Sn2CGe in P-4m2
functional: r2SCAN meta-GGA
elastic stiffness coefficient c$_{33}$: 130.5 GPa
elastic stiffness coefficient c$_{44}$: 59.02 GPa

S2 Te1 Zn3 in I$\bar{4}$m2, tetragonal
functional: r2SCAN+D3(BJ)
elastic stiffness coefficient c$_{33}$: 90.82 GPa
elastic stiffness coefficient c$_{44}$: 41.36 GPa
ν$_{VRH}$: 0.304
isotropic aggregate V$_{P}$: 4.760 km/s
transverse sound velocity v$_{t}$ of the polycrystalline aggregate: 2.524 km/s
elastic Debye temperature θ$_{D}$: 299.8 K

Bi1 Sb1 Te3 in R3m, rhombohedral
functional: r2SCAN+D3(BJ)
elastic stiffness coefficient c$_{33}$: 33.74 GPa
elastic stiffness coefficient c$_{44}$: 21.71 GPa
ν$_{VRH}$: 0.234

Mg2 O6 Si1 Sn1 in R3, rhombohedral
functional: DFT (PBE)
elastic stiffness coefficient c$_{33}$: 248.2 GPa
elastic stiffness coefficient c$_{44}$: 70.51 GPa
ν$_{VRH}$: 0.260
isotropic aggregate V$_{P}$: 7.622 km/s
transverse sound velocity v$_{t}$ of the polycrystalline aggregate: 4.341 km/s
elastic Debye temperature θ$_{D}$: 660.2 K

Ba2 Hf1 O6 Zr1 in P4/mmm, tetragonal
functional: r2SCAN meta-GGA
elastic stiffness coefficient c$_{33}$: 329.1 GPa
elastic stiffness coefficient c$_{44}$: 94.84 GPa
ν$_{VRH}$: 0.241
isotropic aggregate V$_{P}$: 6.519 km/s
transverse sound velocity v$_{t}$ of the polycrystalline aggregate: 3.810 km/s
elastic Debye temperature θ$_{D}$: 513.2 K

S4 Sn1 Zr1 in P$\bar{3}$m1, trigonal
functional: PBE+D3(BJ)
elastic stiffness coefficient c$_{33}$: 38.21 GPa
elastic stiffness coefficient c$_{44}$: 11.41 GPa

wurtzite ZnO in P63mc
functional: PBE+D3(BJ)
elastic stiffness coefficient c$_{33}$: 206.3 GPa
elastic stiffness coefficient c$_{44}$: 34.26 GPa
expt.: C33 221 GPa (hexagonal, single crystal, 293 K, ultrasonic), C44 42.47 GPa

Ge3 Si2 Sn1 in P3m1, trigonal
functional: DFT (PBE)
elastic stiffness coefficient c$_{33}$: 133.7 GPa
elastic stiffness coefficient c$_{44}$: 39.52 GPa
ν$_{VRH}$: 0.212
hardness (Vickers, empirical estimate): 6.504 GPa
isotropic aggregate V$_{P}$: 5.167 km/s
transverse sound velocity v$_{t}$ of the polycrystalline aggregate: 3.124 km/s

Nb1 S2 Se2 Sn1 in P3m1, trigonal
functional: PBE+D3(BJ)
elastic stiffness coefficient c$_{33}$: 43.92 GPa
elastic stiffness coefficient c$_{44}$: 11.07 GPa
ν$_{VRH}$: 0.244

Mo1 N3 W2 in P$\bar{6}$m2, hexagonal
functional: DFT (PBEsol)
elastic stiffness coefficient c$_{33}$: 730.2 GPa
elastic stiffness coefficient c$_{44}$: 110.8 GPa
Drude ħω_p (rms average over x, y and z): 7.154 eV
in-plane Drude plasma frequency: 7.149 eV
intraband plasma energy for polarisation parallel to the c axis: 7.163 eV
orientationally averaged ρλ figure of merit: 6.095 10⁻¹⁶ Ω m²

CdI2-type hafnium diselenide
functional: PBE+D3(BJ)
elastic stiffness coefficient c$_{33}$: 46.33 GPa
elastic stiffness coefficient c$_{44}$: 14.32 GPa
ν$_{VRH}$: 0.204

1T-hafnium disulfide
functional: rev-vdW-DF2
elastic stiffness coefficient c$_{33}$: 46.77 GPa
elastic stiffness coefficient c$_{44}$: 12.86 GPa

MgZn2O3 in P3m1
functional: DFT (PBE)
elastic stiffness coefficient c$_{33}$: 213.8 GPa
elastic stiffness coefficient c$_{44}$: 36.59 GPa

Ge2 Si1 in P3m1, trigonal
functional: DFT (PBEsol)
elastic stiffness coefficient c$_{33}$: 155.7 GPa
elastic stiffness coefficient c$_{44}$: 46.77 GPa
ν$_{VRH}$: 0.208
hardness (Vickers, empirical estimate): 7.846 GPa
isotropic aggregate V$_{P}$: 5.754 km/s
transverse sound velocity v$_{t}$ of the polycrystalline aggregate: 3.493 km/s

w-BN in P63mc
functional: DFT (PBEsol)
elastic stiffness coefficient c$_{33}$: 1052 GPa
elastic stiffness coefficient c$_{44}$: 333.1 GPa
ν$_{VRH}$: 0.124
hardness (Vickers, empirical estimate): 58.86 GPa
isotropic aggregate V$_{P}$: 16.10 km/s
transverse sound velocity v$_{t}$ of the polycrystalline aggregate: 10.55 km/s
expt.: Knoop hardness 3400 kgf/mm² (wurtzite), longitudinal speed of sound 16000 m/s (wurtzite, orientational average, inelastic X-ray scattering), transverse speed of sound 11450 m/s (wurtzite, orientational average, inelastic X-ray scattering); BN (cubic, F-43m): Poisson's ratio 0.12

trigonal indium sulfide in P$\bar{3}$m1, trigonal
functional: DFT-LDA
elastic stiffness coefficient c$_{33}$: 40.76 GPa
elastic stiffness coefficient c$_{44}$: 10.48 GPa
ν$_{VRH}$: 0.283

MgSiN2 in P3m1, on the lattice of MgGeN2
functional: DFT (PBEsol)
elastic stiffness coefficient c$_{33}$: 215.6 GPa
elastic stiffness coefficient c$_{44}$: 62.11 GPa

CrSi2 in P6422
functional: r2SCAN+rVV10
elastic stiffness coefficient c$_{33}$: 464.2 GPa
elastic stiffness coefficient c$_{44}$: 171.9 GPa
ν$_{VRH}$: 0.183
isotropic aggregate V$_{P}$: 9.427 km/s
transverse sound velocity v$_{t}$ of the polycrystalline aggregate: 5.872 km/s
elastic Debye temperature θ$_{D}$: 852.5 K
expt.: C33 385.2 GPa (single crystal), C44 149.1 GPa (single crystal), Poisson's ratio 0.16 (single crystal), Debye temperature 793 K (single crystal, from elastic constants, from the single-crystal elastic constants of Nakamura)

Cl6 In1 Li1 Rb2 in P4/mmm, tetragonal
functional: DFT (PBEsol)
elastic stiffness coefficient c$_{33}$: 25.04 GPa
elastic stiffness coefficient c$_{44}$: 6.83 GPa
direction-averaged hole mass m$_{h}$ (harmonic mean): 1.681 mₑ

O3-lithium cobalt oxide
functional: DFT (PBEsol)
elastic stiffness coefficient c$_{33}$: 225.7 GPa
elastic stiffness coefficient c$_{44}$: 62.99 GPa
ν$_{VRH}$: 0.259
isotropic aggregate V$_{P}$: 7.417 km/s
transverse sound velocity v$_{t}$ of the polycrystalline aggregate: 4.230 km/s
elastic Debye temperature θ$_{D}$: 703.0 K
expt.: Poisson's ratio 0.24 (pulse-echo ultrasound), longitudinal speed of sound 6.96 km/s (roughly, at 95% of full density, by pulse-echo ultrasound, on a textured polycrystal), transverse speed of sound 4.088 km/s (polycrystal, 95% dense, ultrasonic pulse-echo)

Ba1 Ca1 Cl2 F2 in R3m, rhombohedral
functional: PBE+D3
elastic stiffness coefficient c$_{33}$: 77.72 GPa
elastic stiffness coefficient c$_{44}$: 5.12 GPa

β-Sn3N4 in P63/m
functional: DFT-LDA
elastic stiffness coefficient c$_{33}$: 270.4 GPa
elastic stiffness coefficient c$_{44}$: 34.31 GPa

Al2 N3 Y1 in P$\bar{3}$m1, trigonal
functional: r2SCAN meta-GGA
elastic stiffness coefficient c$_{33}$: 527.1 GPa
elastic stiffness coefficient c$_{44}$: 132.9 GPa
ν$_{VRH}$: 0.256
isotropic aggregate V$_{P}$: 8.852 km/s
transverse sound velocity v$_{t}$ of the polycrystalline aggregate: 5.072 km/s
elastic Debye temperature θ$_{D}$: 770.1 K

As1 In3 P2 in P3m1, trigonal
functional: r2SCAN meta-GGA
elastic stiffness coefficient c$_{33}$: 122.7 GPa
elastic stiffness coefficient c$_{44}$: 28.33 GPa
ν$_{VRH}$: 0.285
hardness (Vickers, empirical estimate): 4.891 GPa
isotropic aggregate V$_{P}$: 4.642 km/s
transverse sound velocity v$_{t}$ of the polycrystalline aggregate: 2.545 km/s